Calculated properties

compound  space group  system  theory  remark  result  experiment
ClLaSe  Pnma  -  DFT (r2SCAN)  -  lattice constant a 7.647 Å; cell length b 4.370 Å; lattice parameter c 9.145 Å  a = 7.606, b = 4.335, c = 9.101 Å (on the paper's own axes)
Ba3Lu2O6  I4/mmm  -  WC  doubtful  harmonic mean of the directional hole effective masses 1.426 m₀  -
MgO₃V  Cmcm  Ti-for-vanadium substitution (Ti_V), 1/6 substitution  hybrid DFT (HSE06)  doubtful: it includes the strain energy of another functional's geometry  energy of substitution -1.40 eV  -
V2Au3  P4/nmm  (110) surface, 4.6 Å film  DFT (r2SCAN)  not the ground state  computed energy band gap 0.00 eV  -
C₃Ta₃W  R3m  neutral O interstitial defect (Oᵢ), 28-atom cell, μi = μi(pure element)  hybrid DFT (HSE06)  doubtful: it includes the strain energy of another functional's geometry  defect formation energy -2.52 eV  -
BaPd₈Pt₄  C2/m  neutral Pd interstitial (Pdᵢ), 26 atoms per supercell  hybrid DFT (HSE06)  -  density of states within about 0.4 eV of the Fermi energy 0.705 states/eV per atom  -
IrTi₃ (010) surface  Immm  t_film = 6.6 Å  DFT (LDA)  doubtful: it includes the strain energy of another functional's geometry  surface energy γ 2.64 J/m2  -
BaMgSi  Pnma  neutral Mg vacancy, 24-atom cell, from the pure elements  WC  doubtful: it includes the strain energy of another functional's geometry  defect formation energy 1.81 eV  -
F₅NiSc  C2/c  -  WC  not the ground state  largest single-site spin moment (m_max) 1.681 μ_B  -
Ga₂IrTi₅  I4/mmm  Al-for-Ga substitution (Al_Ga), dopant: Al, 25%  hybrid DFT (HSE06)  doubtful: the cells may differ in a second way, such as a distortion that only some of them made, so their differences needn't come from the stated change  density of states within about 0.4 eV of the Fermi energy 0.447 states/eV per atom  -
As₂Au₃CsRb₂  R-3m  neutral Cs monovacancy (V_Cs), 32 atoms per supercell  DFT (r2SCAN)  -  mean outward displacement of first-shell atoms from the defect site -0.049 Å; largest host-atom relaxation distance 0.281 Å  -
CaO₄  P2/m  -  SevenNet-0 (machine-learned potential)  doubtful: it relaxed to a cell whose proportions differ from the given one's by over 8%  atomic volume 15.1 A^3/atom  -
B₃LiN₆Sr₄  Im-3m  neutral N monovacancy (V_N), 28-atom cell, μi = μi(pure element)  TM  doubtful: it includes the strain energy of another functional's geometry  defect formation energy 3.84 eV  -
Ti6BSb2  P-62m  Mo substituting for Ti (14-fold site), 1 in 18  DFT (LDA)  -  density of states within about 0.4 eV of the Fermi energy 0.822 states/eV per atom  -
Ge₇Si₄Sn  Pm  -  AM05  -  E_f 0.05 eV atom⁻¹  -
Mn₃Sn (0001) surface  P6₃/mmc  t_film = 8.5 Å  DFT-PBEsol  -  computed energy band gap 0.00 eV  -
Ta7Ir6  R-3m  (10-11) surface, 13.4 Å film  hybrid DFT (HSE06)  -  computed energy band gap 0.00 eV  -
Cu₆MnPt₂ (100) surface  C2/m  t_film = 10.5 Å  PBEsol+DMFT  not the ground state  largest long-lived d-shell local moment in the paramagnetic state 3.715 μ_B; largest instantaneous d-shell moment m_inst 3.836 μ_B  -
HNa₂PZn (100) surface  P2₁/m  t_film = 6.0 Å  hybrid DFT (HSE06)  -  computed lowest direct band-gap energy E_dir 1.442 eV  -
BaRuSbO6  P312  neutral Cu interstitial, 27-atom cell, from the pure elements  DFT-PBEsol  -  defect formation energy 0.19 eV  -
CHf₂N₃Nb₂  P4/mmm  neutral N monovacancy (V_N) (next to 4 Hf and 2 Nb), 32 atoms per supercell  DFT-PBEsol  -  density of states within about 0.4 eV of the Fermi energy 0.384 states/eV per atom  -
Ag₂Au₆Ge  Cmmm  -  PET-OMat-S (machine-learned potential)  -  atomic volume 18.4 A^3/atom  -
C₂SSc₄Se (11-20) surface  P-6m2  t_film = 6.9 Å  DFT-PBEsol  -  ionization potential 4.09 eV  -
K3MgZn2As3O12  C2  -  hybrid DFT (HSE06)  -  E_f -1.77 eV atom⁻¹  -